DFT results

formula	space group	system	measured	theory	remark	atomic volume [Å³ per atom]
AgAlSeTe	I212121	-	-	PBEsol+D3	-	26.1
LaPd4Pt	Cmmm	-	-	r2SCAN+SOC	-	18.4
Zr₃Ga	Pmmn, No. 59	-	-	DFT-LDA	-	19.6
Pd₂RhAl	P4/mmm, No. 123	-	-	r2SCAN meta-GGA	-	14.2
MgTl₂SiSe₄	I4̄2m, No. 121	-1% equibiaxial strain in (001)	-	r2SCAN meta-GGA	-	26.6
La₂Fe₂MnRhSi₄	C222, No. 21	-	-	r2SCAN meta-GGA	doubtful: the cell isn't fully relaxed	17.5
Y₂GeO₅	Cmc2₁, No. 36	-	Y2GeO5 (C2/c): volume = 14.09 Å³/atom (300 K, diffraction)	DFT (PBEsol)	-	13.2
GeO₂	P1, No. 1	-	GeO2 (P42/mnm): volume = 9.22 Å³/atom (diffraction)	HISS	-	19.8